Computed values

formula; space group; system; theory; remark; result; expt.
Cd5S2Se3(100) surface; I-4m2; thickness t = 8.5 Å; SCAN+rVV10; -; calculated smallest direct gap 1.729 eV; -
In6NPAs4; C2; Cd_{In} defect (site 3 of 3), 1 out of 24; GGA-PBEsol; -; substitution energy 0.81 eV; -
Ge3Se4; C2/m; -; GGA-PBEsol; -; "lattice constant a 14.42 Å; lattice constant b 3.712 Å; lattice constant c 6.515 Å; density 5.671 g/cm³; mean distance to the nearest neighbour 2.633 Å; β of the conventional cell 116.3 °"; -
SrPd2ZnAl; I-4m2; (100) surface, 6.3 Å film; GGA-PBEsol; -; surface energy 1.09 J/m2; -
Ti3MoRuCo; P4mm; v_{Ru} (q = 0) defect, 24-atom simulation cell; GGA-PBEsol; -; "density of states within about 0.4 eV of the Fermi level 0.937 states/eV per atom; spin polarisation near the Fermi level -0.65 %; net spin moment of the cell 0.926 μB; largest spin moment on one atom 0.406 μB"; -
Ba2SrAg; R3m; -; TASK; -; density of states within about 0.4 eV of the Fermi level 0.954 states/eV per atom; -
RhCo2Ni2Al5(101) surface; P4/mmm; thickness t = 5.6 Å; GGA-PBEsol; -; surface energy 2.68 J/m2; -
Pb2PdCl6; P21/c; Br substituting for Cl (site 3 of 3), 8.33% Br; evGW0@r²SCAN; -; "calculated widest gap near the Fermi level 3.708 eV; calculated gap between filled and empty levels 3.708 eV"; -
1T-tantalum diselenide; -; -; LDA; -; volume 20.4 Å³/atom; TaSe2 (P63/mmc): volume 21.75 Å³/atom (diffraction)
V5Au; Cmmm; Ag_{Au} defect, 1 out of 4; LDA; -; density of states within about 0.4 eV of the Fermi level 1.058 states/eV per atom; -
Bi4Te3SeS2; Cm; -; SCAN+rVV10; doubtful: it includes the strain energy of another functional's geometry; energy of formation -0.26 eV/atom; -
Fe2Co3Pd3; P-1; -; HSE; -; "density of states within about 0.4 eV of the Fermi level 0.372 states/eV per atom; spin polarisation near the Fermi level -41.29 %; largest spin moment on one atom 3.238 μB"; -
LaScPt2Ge2; P-3m1; -; GGA-PBEsol; -; bulk modulus 124 GPa; -
Ru4Ir3RhCo2; C2; -; GGA-PBEsol; -; net moment 0.14 μB/atom; -
ZrTiFe2; P4/mmm; Nb substituting for Ti, 1 in 8; r²SCAN+SOC; -; density of states within about 0.4 eV of the Fermi level 0.646 states/eV per atom; -
CrPt4; C2/m; Au_{Pt} defect (site 1 of 2), 1 out of 24; r²SCAN; -; substitution energy 0.41 eV; -
IrPt; -; film, in (001) orientation,, thickness ≈ 8 Å, Rh substituted for the outermost Ir; GGA-PBEsol; -; density of states within about 0.2 eV of the Fermi level 1.347 states/eV per atom; -
Ga3Al2N2P3; Cm; (010) surface, 7.1 Å film; r²SCAN+D4; -; electron affinity 3.64 eV; -
SrPt2GaAl(100) surface; I-4m2; thickness t = 10.5 Å; TM; doubtful: it includes the strain energy of another functional's geometry; surface energy 1.30 J/m2; -
L12 Fe3Pt(311) surface; Pm-3m; thickness t = 6.6 Å; LDA; doubtful: it includes the strain energy of another functional's geometry; surface energy 3.01 J/m2; -
ZrTeS4; -; Sb_{S} defect (next to 2 Te and 1 Zr) in a sheet, 1 out of 48; HLE17; doubtful: the cells may differ in a second way, such as a distortion that only some of them made, so their differences needn't come from the stated change; ionization energy 7.68 eV; -
Hf4MnRh3(110) surface; P4/mmm; thickness t = 4.5 Å; GGA-PBEsol; -; "density of states within about 0.2 eV of the Fermi level 0.792 states/eV per atom; spin polarisation near the Fermi level -19.54 %; largest spin moment on one atom 2.216 μB"; -
Ta3Fe; Pm-3n; v_{Fe} (q = 0) defect, 32-atom cell, Fe-rich growth conditions; r²SCAN; -; defect formation energy 3.34 eV; -
HfTiNb6; Cmmm; W_{Nb} defect (next to 2 Hf, 10 Nb and 2 Ti), 1 out of 24; r²SCAN+SOC; -; density of states within about 0.4 eV of the Fermi level 1.421 states/eV per atom; -